- Th5Sn4 (space group P6_3/mcm): r2SCAN+rVV10, for the best-conducting or the mean polarisation (remark: above a zero of ε1 at 2.00 eV that is too damped to count) energy of the lowest-lying plasmon mode for the most conducting or the mean polarization 14.46 eV
- InGeSe (space group R-3m): HSE06 hybrid DFT theoretical minimum direct band gap 0.79 eV
- Zr5Al4 (space group P6_3/mcm): r2SCAN+rVV10 heat of formation -0.45 eV atom⁻¹ [measured: formation enthalpy -468 kJ/mol, or -0.5389 eV/atom (Knudsen effusion)]
- Hf2Fe3Al (space group R-3m): r2SCAN meta-GGA heat of formation -0.32 eV atom⁻¹
- Tb(10-14) surface (space group R-3m): r2SCAN+rVV10 surface formation energy 1.20 J/m^2
- Sn3O4 (space group P2_1/c): HSE06 hybrid DFT theoretical band gap 2.76 eV [measured: Sn3O4 (P21/c): band gap 2.46 eV (powder, nanostructure, UV-vis diffuse reflectance)]
- TlY5Te4 (space group I4/m): phonons alone in PBEsol, at 300 K, with spin-orbit coupling electron-phonon resistivity at 300 K (SOC included) 42.91 μΩ-cm, electron mean free path λ at 300 K (with SOC) 6.3 nm
- Ir3Si (space group I4/mcm): DFT (PBEsol) shear modulus G 128 GPa, Young's modulus (Y) 341 GPa
- ScHfTi2Sb2 (space group I4mm): DFT (PBEsol) mean atomic volume 19.9 Å3/atom
- Al2SeS2 (space group I4_1md): r2SCAN, of the electrons alone, at long wavelengths optical birefringence 0.044, index of refraction (n) 2.100
- LiInGe2O6 (space group C2/c): r2SCAN meta-GGA mean atomic volume 12.1 Å3/atom
- Sm2NiP2 (space group P6_3/mmc): r2SCAN meta-GGA phonon-limited resistivity at 300 K along the most conductive direction (r2SCAN) 31.14 μΩ-cm